Computed values

- C2BiO3 (C2/m): rev-vdW-DF2 mean atomic volume 14.0 Å³/atom
- Hf2NbTe6 (hafnium niobium telluride) (C2/m, no. 12): HSE06+D3(BJ) mean atomic volume 27.2 Å³/atom
- Nb2Mo3Se10 (niobium molybdenum selenide) (Cm, no. 8), -3.6% biaxial strain in the (001) plane: rVV10 mean atomic volume 20.5 Å³/atom
- Magnéli phase O17Ti9, -2% biaxial strain in the (010) plane: PET-OMat-S (machine-learned potential) mean atomic volume 10.5 Å³/atom [experiment: unstrained O17Ti9 (P-1): volume = 10.53 Å³/atom (diffraction)]